First-principles data

| Crystal | Symmetry | Functional | Result | experiment |
|---|---|---|---|---|
| RbZn2(SeO3)2(OH) | P-1 | DFT (r2SCAN) | me* (17° from [111]) 1.8 m_0; me* (15° from [11−1]) 2.5 m_0; me* (13° from [1−10]) 5.9 m_0 | - |
| CsK4AgP2 | P63/mmc | r2SCAN+rVV10 | distance between the nearest silver and phosphorus atoms 2.43 Å; distance between the nearest potassium and phosphorus atoms 3.18 Å; distance between the nearest cesium and silver atoms 3.32 Å | - |
| EuFe2Br8 | C2/m | r2SCAN+U+rVV10 shifted to the HSE06 gap | refractive index at 7° from [001] at a wavelength of 589 nm 1.08; refractive index at 589 nm for light polarized almost perpendicular to the bc plane 1.89; RI at 589 nm (along b) 1.88 | - |
| Sr2MgGa2As4 | C2/m | hybrid DFT (HSE06) | theoretical lowest direct bandgap 0.65 eV; theoretical E_gap with SO coupling 0.26 eV; theoretical direct band gap with SOC 0.65 eV | - |
| La2RuAu | P2/m | DFT (r2SCAN) | interband part of Im ε(ω) at a photon energy of 3 eV 16; interband part of Im ε(ω) at a photon energy of 5 eV 7.8 | - |
| Ba2SnGe2 | Cmmm | DFT (r2SCAN) | 5d-projected local density of states at the Fermi level per eV per barium atom 0.30; 5s-projected local density of states at the Fermi level per eV per tin atom 0.056; 5p-projected local density of states at the Fermi level per eV per tin atom 0.42; 4s-projected local density of states at the Fermi level per eV per germanium atom 0.026; 4p-projected local density of states at the Fermi level per eV per germanium atom 0.27 | - |
| Rb2NaScBr6 | Fm-3m | r2SCAN+rVV10 | electron effective mass m* 3.40 m_0 | - |
| Gd2BiAuO6 | P-1 | DFT (r2SCAN) | n(Bi 6p) per atom summed over filled states 1.2; Bi 6p-band center vs. VBM (occupied states) -4.25 eV; n(Au 5d) per atom summed over filled states 8.8; Au 5d-band center vs. VBM (occupied states) -4.79 eV; n(O 2p) per atom summed over filled states 4.9; O 2p-band center vs. VBM (occupied states) -3.13 eV | - |
| ZrPdGe | Pnma | DFT (r2SCAN) | B0 161 GPa | - |
| In2SeS2 | I41md | r2SCAN + SOC | VB spin splitting 0.00 meV; conduction-band spin splitting 2 meV; k-linear conduction-band spin-splitting coefficient 0.14 eV Å | - |
| Zr5Sn2Si2 | Cmce | DFT (r2SCAN) | enthalpy of formation -0.77 eV/atom | - |
| InTe | P4/m | r2SCAN+rVV10 | theoretical E_gap with SO coupling 0.00 eV | InTe (tetragonal TlSe-type, I4/mcm): band gap 0.4 eV (77 K, scanning tunnelling spectroscopy) |